NiRuGe2 [#11], (001)-plane biaxial strain: +1.2%
functional: GGA-PBE
N(E) within ~0.2 eV of EF: 0.415 states/eV per atom

Al2In4P3Sb3 [#156], uniaxially strained by +1.5% along [0001]
functional: GGA-PBEsol
cell volume per atom: 28.3 Å³ per atom

Ti2TaNbO8 [Pm], +2.4% biaxial strain in the (100) plane, other dimensions held
functional: GGA-PBEsol
mean NN distance: 1.985 Å
shortest O nearest-neighbour distance: 1.945 Å
distance from O to its farthest first-shell neighbor: 2.168 Å

Lu2PdGa8 [P4/mmm]
functional: GGA-PBE
ΔHf: -0.47 eV atom⁻¹

Zr2LaNaO6 [#225]
functional: SevenNet-0 (machine-learned potential)
cell volume per atom: 14.5 Å³ per atom

Co6MgSi6 [#191]
functional: r²SCAN
cell volume per atom: 11.6 Å³ per atom

hedenbergite (FeCaSi2O6), spin polarisation off
functional: GGA-PBEsol
a: 9.674 Å
cell length b: 8.717 Å
c: 5.195 Å
density ρ: 3.928 g/cc
mean NN distance: 1.726 Å
experiment: FeCaSi2O6 (C2/c): a = 9.851, b = 9.021, c = 5.252 Å (powder XRD, on the paper's own axes); FeCaSi2O6 (hedenbergite, C2/c): density = 3.53 g/cm³

ordered Sc0.75In0.25N [#65], uniaxially strained by +2% along [001]
functional: DFT-LDA
hole eff. mass (directional harmonic avg.): 0.399 m_e

B2 AlNi
functional: GGA-PBE
K0: 158 GPa
experiment: bulk modulus = 158 GPa

ordered CdSe0.4Te0.6 [#119]
functional: GGA-PBE
cell volume per atom: 33.6 Å³ per atom

MnPt3O8 [C2/m]
functional: GGA-PBE
ΔHf: -0.79 eV atom⁻¹

LaOI [#129]
functional: GGA-PBE
hole eff. mass (directional harmonic avg.): 0.673 m_e

ordered LiTa0.5Nb0.5O3 [#148], uniaxially strained by +2.4% along [1-100]
functional: GGA-PBE
theoretical Eg: 2.75 eV

SnSe, sheet
functional: revPBE
E_vac − E_VBM: 4.42 eV

Mo4YN5 [#123], uniaxially strained by -3% along [001]
functional: GGA-PBEsol
N(E) within ~0.2 eV of EF: 0.705 states/eV per atom
E(ε) − E(0): 9.940 meV atom⁻¹
uniaxial stress (+ tensile, − compressive): -5.341 GPa

ordered As2S1.5Se1.5 [#8], (100)-plane biaxial strain: -0.75%
functional: PBE+D3(BJ)
cell volume per atom: 21.5 Å³ per atom

ordered Cs0.5K0.5Cl0.5I0.5 [#160], +3.38% shear, axes [1-100] and [0001]
functional: GGA-PBE
mean NN distance: 3.383 Å
shortest K nearest-neighbour distance: 3.269 Å
distance from K to its farthest first-shell neighbor: 3.584 Å

ordered Cd0.25Hg0.25Zn0.5S [#156]
functional: DFT-LDA
electron effective mass m*: 0.11 m_e

Nb3TaC3 [#160]
functional: r²SCAN
cell volume per atom: 12.4 Å³ per atom

Ca3AsCl3 [#221]
functional: r²SCAN
hole eff. mass (directional harmonic avg.): 0.445 m_e

In6P2AsSb3 [#25]
functional: r²SCAN
remark: doubtful: the gap is so narrow that the bands may be crossed or inverted
theoretical smallest valence-to-conduction band gap at the same k-point: 0.048 eV

CoMnOS [#8]
functional: PBE+U
maximum local spin moment: 4.407 μ_B

MoTiSe2Te2 [#187], at the lattice parameters of WMoSe2Te2
functional: DFT-LDA
N(E) within ~0.2 eV of EF: 0.561 states/eV per atom

YScAlN3 [P3m1]
functional: r²SCAN
theoretical smallest valence-to-conduction band gap at the same k-point: 1.979 eV

WTiGe2 [Pmm2], -2.25% uniaxial strain along [001]
functional: GGA-PBEsol
N(E) within ~0.2 eV of EF: 0.411 states/eV per atom
Fermi velocity averaged over the Fermi surface: 5.950 10⁵ m/s
E(ε) − E(0): 4.332 meV atom⁻¹
uniaxial stress (+ tensile, − compressive): -3.985 GPa

AlGaZnSe4 [#82], under an applied pressure of 0.5 GPa
functional: r²SCAN
volume change: -1.098 %

infinite-layer CoCaO2 [#123]
functional: r²SCAN+rVV10
remark: doubtful: it includes the strain energy of another functional's geometry
ΔHf: -2.16 eV atom⁻¹

laitakarite (Bi4Se3) [R-3m], +1.6% biaxial strain in the (0001) plane
functional: PBE+D3(BJ)
a: 4.345 Å
c: 38.74 Å
density ρ: 8.439 g/cc
mean NN distance: 2.972 Å
shortest Bi nearest-neighbour distance: 2.913 Å
distance from Bi to its farthest first-shell neighbor: 3.420 Å
experiment: unstrained Bi4Se3 (hexagonal axes, R-3m): a = 4.27, c = 40 Å (single crystal, X-ray diffraction)

Al2Au2Pr [#129], (110)-plane biaxial strain: +0.75%
functional: GGA-PBEsol
a: 4.364 Å
c: 10.46 Å
density ρ: 9.822 g/cc
mean NN distance: 2.686 Å
shortest Au nearest-neighbour distance: 2.489 Å
distance from Au to its farthest first-shell neighbor: 2.576 Å

Ti2ZrTaSi4 [#47]
functional: PBE+rVV10L
remark: doubtful: it includes the strain energy of another functional's geometry
ΔHf: -0.45 eV atom⁻¹

ordered Al0.5Ga0.5P0.625As0.375 [#8]
functional: PBE+D4
theoretical Eg: 1.31 eV

NbHfBa2O6 [#123]
functional: MACE-MPA-0 (machine-learned potential)
lowest zone-center optical phonon frequency (negative if imaginary): 76.13 cm⁻¹